Simulation summary

With PBEsol, we obtain for InAlMo2O8 (space group P-3m1) (-0.5% biaxial strain in the (0001) plane) an atomic volume of 16.0 Å^3/atom.
With SevenNet-0 (machine-learned potential), we obtain for NiAgSb₂ (space group P3̄m1, trigonal) an atomic volume of 21.2 Å^3/atom.
Calculations on Ti₂ZrN₃ (space group P6̄m2, hexagonal) with HSE06 yield an atomic volume of 10.2 Å^3/atom.
Measurements on C (R-3m) at ambient pressure find a volume of 8.74 Å³/atom (diffraction). Calculations on rhombohedral graphite (C) (space group R-3m) (at 4.5 GPa) with r2SCAN+rVV10 yield an atomic volume of 8.1 Å^3/atom.
When CdSe (P63mc) is measured, the volume is 28.05 Å³/atom (diffraction). Calculations on zincblende CdSe (space group F4̄3m, cubic) with HSE06 yield an atomic volume of 29.0 Å^3/atom.
Calculations on CsAgSeF6 (space group P312) with r2SCAN yield an atomic volume of 21.4 Å^3/atom.
Calculations on ordered PdAl₀.₅Ga₀.₅ (space group P4/mmm, tetragonal) with MS-PBEl yield an atomic volume of 14.2 Å^3/atom.
As measured, NaNO2 (Imm2) has a volume of 13.83 Å³/atom (diffraction). With PET-OMat-S (machine-learned potential), we obtain for NaNO2 (space group Imm2) an atomic volume of 13.9 Å^3/atom.